Computed values

Compound & Symmetry & Case & experimental value & Method & Remark & Result \\
\hline
Au$_{2}$ZnSnO$_{4}$ & P-3m1, no. 164 & - & - & MACE-MPA-0 (machine-learned potential) & - & volume 14.6 Å³ per atom \\
Sc$_{3}$In$_{2}$AlN$_{6}$ & P3m1, no. 156 & - & - & PET-OMAD-S (machine-learned potential) & - & formation energy -1.17 eV per atom \\
ZrGeSi$_{2}$O$_{8}$ & C2/m, no. 12 & - & - & MS2 & - & mean electron effective mass 0.86 electron masses \\
YbScSi2 & Amm2 & +0.75% biaxial strain in the (100) plane & - & PBE & - & longest distance from Si to its first shell of neighbours 2.427 Å; strain normal to the (100) plane -0.334 % \\
In2Ga2SbAs3 & Pm & - & - & MACE-MPA-0+D3(BJ) (machine-learned potential) & - & formation energy -0.19 eV per atom \\
Pd (palladium) & - & - & volume 14.75 Å³/atom (diffraction) & MS2 & - & volume 14.6 Å³ per atom \\
Mg$_{3}$Cd$_{5}$Se$_{2}$Te$_{6}$ & R3m, no. 160 & - & - & PET-OMat-S (machine-learned potential) & - & formation energy -0.66 eV per atom \\
WC-type NbN & P-6m2 & -2.4% biaxial strain in the (0001) plane & - & RPBE & - & density of states within about 0.2 eV of the Fermi level 0.096 states/eV per atom; energy relative to the unstrained cell 29.43 meV/atom; mean in-plane stress, positive in tension -18.46 GPa \\
Ru$_{2}$Co$_{2}$Cu$_{3}$Al$_{7}$ & P4mm, no. 99 & - & - & PET-OMat-S (machine-learned potential) & - & elastic constant C44 96.77 GPa \\
GaAl & R-3m & - & - & PBE & - & density 4.612 g/cm³; mean distance to the nearest neighbour 2.882 Å; lattice constant a 2.938 Å; shortest distance from Ga to another atom 2.882 Å \\
Y$_{6}$InGaC$_{2}$ & Fm-3m, no. 225 & - & - & PET-MAD-S 1.6 (machine-learned potential) & - & shear modulus (Hill average) 63.51 GPa; Young's modulus (Hill average) 153.6 GPa; elastic constant C11 179.2 GPa; elastic constant C12 42.30 GPa; elastic constant C44 60.41 GPa; Poisson's ratio (Hill average) 0.209 \\
MgSn$_{4}$O$_{5}$ & R3m, no. 160 & - & - & PBE & doubtful & lattice constant c 59.95 Å \\
β-bismuth monoiodide & C2/m, no. 12 & +3.6% equibiaxial strain in (100) & - & r2SCAN & - & hole mass (harmonic mean over directions) 0.355 m_e \\
Ge2SSe & Pmn21 & - & - & rev-vdW-DF2 & - & mean electron effective mass 0.28 electron masses \\
CoF$_{2}$ (cobalt fluoride) & P4$_{2}$/mnm, no. 136 & - & - & HSEsol & doubtful: the step to a band edge, which was taken from another method's bands, may not hold here & calculated band gap 4.75 eV \\
layered perovskite Sr$_{2}$MoO$_{4}$ & I4/mmm, no. 139 & - & a = 3.918, c = 12.854 Å (powder X-ray diffraction) & PBEsol & - & density 5.756 g/cm³; mean distance to the nearest neighbour 2.120 Å; lattice constant a 3.880 Å; lattice constant c 12.85 Å; mean distance from the Mo site to its 6 nearest neighbours 1.993 Å \\
Cs$_{2}$CdPbBr$_{6}$ & Fm-3m, no. 225 & -2% equibiaxial strain in (001) & - & PET-OMat-S (machine-learned potential) & - & volume 38.1 Å³ per atom \\
TiSiO$_{4}$ (titanium orthosilicate) & P-3m1, no. 164 & - & - & LDA & - & hole mass (harmonic mean over directions) 1.082 m_e \\
Ag$_{5}$CuSn$_{2}$ & Pm, no. 6 & uniaxially strained by +1.5% along [100] & - & PBE & - & longest distance from Sn to its first shell of neighbours 3.072 Å; mean transverse strain -0.524 % \\
ordered Cd$_{0.5}$Zn$_{0.5}$O & P3m1, no. 156 & uniaxially strained by -0.75% along [0001] & - & PBEsol & - & energy relative to the unstrained cell 0.277 meV/atom; uniaxial stress, positive in tension -0.801 GPa \\
TaSi4C5 & R3m & - & - & GFN1-xTB (tight binding) & - & volume 11.8 Å³ per atom \\
Ge$_{2}$Sc$_{2}$STe$_{4}$ & Cm, no. 8 & - & - & LDA & - & calculated band gap 0.69 eV \\
NbMoN2 & Cm & -1% biaxial strain in the (001) plane & - & PBEsol & - & longest distance from Nb to its first shell of neighbours 2.231 Å; strain normal to the (001) plane 0.704 % \\
ordered Sn$_{0.125}$Si$_{0.875}$ & P-43m, no. 215 & - & - & HSE06 & - & calculated band gap 0.77 eV \\
Au$_{4}$PbBi & F-43m, no. 216 & -1.6% equibiaxial strain in (001) & - & MACE-MPA-0 (machine-learned potential) & - & energy relative to the unstrained cell 1.850 meV/atom; mean in-plane stress, positive in tension -0.855 GPa \\
Ga$_{2}$BiSb$_{3}$Te$_{9}$ & - & 2D form & - & revTPSS & doubtful & ionization potential 5.03 eV \\
ZnMn2O4 & I41/amd & -2.4% uniaxial strain along [001] & - & PBE & not the ground state & net magnetic moment 1.14 μB per atom \\
Ca2PbMnO6 & I4/m & - & - & PBEsol & - & calculated band gap 0.47 eV \\
PbSnO$_{3}$ (lead metastannate) & Pm-3m, no. 221 & constrained to the BaSnO$_{3}$ lattice & - & PBE & without LO-TO splitting & highest zone-center phonon frequency 572 cm⁻¹ \\
ordered Sc$_{0.5}$Ga$_{0.5}$N & C2/m, no. 12 & - & - & PBEsol & - & calculated smallest direct gap 1.824 eV \\
Ru$_{2}$CO & P-6m2, no. 187 & - & - & MACE-MPA-0 (machine-learned potential) & without LO-TO splitting & highest zone-center phonon frequency 510 cm⁻¹ \\
Li2MnN2 & P-3m1 & - & - & LAK & - & volume 8.4 Å³ per atom \\